{"formula": "ordered GeTe₀.₅Se₀.₅", "sg": "R3m, no. 160", "xc": "HSE06+D3", "average volume per atom [Å³ per atom]": 24.8}
{"formula": "wurtzite indium antimonide", "xc": "r2SCAN+rVV10", "average volume per atom [Å³ per atom]": 34.7, "measured": "InSb (F-43m): volume = 34.12 Å³/atom (diffraction)"}